Calculated properties

CuSe<sub>2</sub>NbO<sub>7</sub> in Cmcm was studied in LDA, where its computed bandgap equals 0.32 eV.
AgAu<sub>2</sub>N in P4/mmm was studied in PW91, where its computed bandgap equals 0.00 eV.
Within PBE, Mo9PtRuCu in P4mm is found to have a computed bandgap of 0.00 eV.
Within HSE06+D3(BJ), Bi<sub>2</sub>TaPO<sub>8</sub> in Cm is found to have a computed bandgap of 4.15 eV.
Ba<sub>2</sub>CaSn<sub>3</sub>O<sub>9</sub> in Cmmm was studied in LDA, where its computed bandgap equals 0.76 eV.
Within PBEsol, ZnSnS2 in R-3m is found to have a computed bandgap of 0.00 eV.
Within r²SCAN+D3(BJ), stishovite (SiO<sub>2</sub>) in P4<sub>2</sub>/mnm (at 6 GPa) is found to have a computed bandgap of 6.65 eV. In the lab, SiO2 (P42/mnm) at ambient pressure shows an optical gap of 8.75 eV (single crystal, 290 K, optical absorption threshold).
Within PBE0, Cd<sub>3</sub>S<sub>2</sub>Te in P3m1 is found to have a computed bandgap of 1.50 eV.
Tl<sub>2</sub>MgZnH<sub>6</sub> in Fm-3m (+0.8% biaxial strain in the (110) plane) was studied in PBE, where its computed bandgap equals 0.81 eV.
Within GLLB-SC, CdCl<sub>2</sub> in P4<sub>2</sub>/mnm is found to have a computed bandgap of 4.47 eV. Experimentally, CdCl2 (R-3m) has a band gap of 6.4 eV (single crystal, near-normal-incidence reflectance).
Within PBEsol, NaW2O6 in Fm-3m is found to have a computed bandgap of 0.00 eV.
Mo<sub>2</sub>CuNiAl<sub>8</sub> in P4/mmm was studied in PBEsol, where its computed bandgap equals 0.00 eV.
Within LDA, Co<sub>2</sub>Ag<sub>2</sub>AlSb in P3m1 (on the lattice of Co2Ag2AlAs) is found to have a computed bandgap of 0.00 eV.
CoAl in P-3m1 was studied in PBEsol, where its computed bandgap equals 0.00 eV. Measurements on CoAl (Pm-3m) find a band gap of 0 eV (metallic, no gap).
Within PBE, SiGe in Pmma (+1.2% biaxial strain in the (100) plane) is found to have a computed bandgap of 0.27 eV. In the lab, Si0.5Ge0.5 (alloy, amorphous) shows an optical gap of 1.45 eV (film, hydrogenated a-Si,Ge:H, about 50 at.% Ge, glow discharge, Tauc plot).
In<sub>2</sub>PAs in P3m1 (-0.5% uniaxial strain along [0001]) was studied in HSE06@PBE, where its computed bandgap equals 0.82 eV.
Within PBE, B20 RuSi is found to have a computed bandgap of 0.22 eV. In experiments on it, the band gap is 0.26 eV (electrical transport).
GaAlSb<sub>2</sub> in P3m1 was studied in HSE06@PBE, where its computed bandgap equals 0.71 eV.
Within LDA, GaAl<sub>2</sub>Sb<sub>3</sub> in Cc is found to have a computed bandgap of 0.65 eV.
BiScO<sub>3</sub> in Pm-3m was studied in PBEsol, where its computed bandgap equals 0.67 eV.
YFe2 in P63/mmc (+2.25% biaxial strain in the (0001) plane) was studied in PBEsol, where its computed bandgap equals 0.00 eV.
Cd<sub>3</sub>SSe<sub>2</sub> in I4/mmm was studied in PBEsol, where its computed bandgap equals 0.00 eV.
MgZn<sub>4</sub>O<sub>5</sub> in C2/m (+2.25% uniaxial strain along [001]) was studied in HSE06@PBE, where its computed bandgap equals 3.13 eV. When Zn0.8Mg0.2O (alloy, wurtzite, P63mc) is measured, the optical gap is 3.75 eV (film, 300 K, nominal composition, Mg fraction 0.1725 by EDX, Tauc plot of absorption).
TiSi<sub>2</sub>O<sub>6</sub> in C222 (C222 order with 33% unlike pairs) was studied in HSE06, where its computed bandgap equals 5.21 eV.